Computed values

## P₂Pd in #205
DFT-r2SCAN results
volume: 15.8 Å³ per atom

## Ge₂KO₃Rb in #166
DFT-r2SCAN results
volume: 19.8 Å³ per atom

## BiCl3 in R-3
HSE06+D3 results
volume: 30.3 Å³ per atom
lab value: BiCl3 (Pna21): volume = 27.58 Å³/atom (diffraction)

## HgCd2Cl6 in C2/m
r2SCAN+D4 results
volume: 25.4 Å³ per atom

## CePa₄ in #129
DFT-r2SCAN results
volume: 24.6 Å³ per atom

## LaSbSr in #139
DFT-r2SCAN results
volume: 35.3 Å³ per atom

## Cu₄InTb in #216
DFT-r2SCAN results
volume: 15.4 Å³ per atom

## O₃PdSr₂ in #71
r2SCAN+rVV10 results
volume: 14.9 Å³ per atom
lab value: volume = 15.10 Å³/atom (diffraction)

## TlCl3 in Cmcm
r2SCAN+rVV10 results
volume: 25.5 Å³ per atom

## Ce₂N₂Te in #12
r2SCAN+rVV10 results
volume: 20.4 Å³ per atom

## Se₄Tl₂Zn₃ in #115
r2SCAN+rVV10 results
volume: 24.8 Å³ per atom

## VMo2S4 in C2/m
DFT-r2SCAN results
volume: 16.5 Å³ per atom
lab value: volume = 16.03 Å³/atom (diffraction)

## Ag₂NiO₂ in #12
DFT-r2SCAN results
volume: 11.9 Å³ per atom
lab value: volume = 11.82 Å³/atom (diffraction)

## KO₆TeV in #46
r2SCAN+U results
volume: 14.5 Å³ per atom

## CaSiAs2 in I-42d
DFT-r2SCAN results
volume: 24.1 Å³ per atom

## LuNaO₂ in #12
DFT-r2SCAN results
volume: 12.8 Å³ per atom

## IrLuSb in #216
DFT-r2SCAN results
volume: 22.4 Å³ per atom

## ReTeS in F-43m
DFT-r2SCAN results
volume: 21.7 Å³ per atom
lab value: volume = 21.11 Å³/atom (296 K, diffraction)

## Te₃Th in #11
r2SCAN+rVV10 results
volume: 35.9 Å³ per atom

## MoO₆Tl₂ in #121
r2SCAN+U results
volume: 14.0 Å³ per atom

## HfGaSb in I4/mmm
DFT-r2SCAN results
volume: 20.9 Å³ per atom

## ordered Mg₀.₅Hg₀.₅O in #194
r2SCAN+rVV10 results
volume: 13.1 Å³ per atom

## EuNiSi₂ in #63
DFT-r2SCAN results
volume: 17.2 Å³ per atom

## Tl2ICl in P4/mmm
r2SCAN+rVV10 results
volume: 31.8 Å³ per atom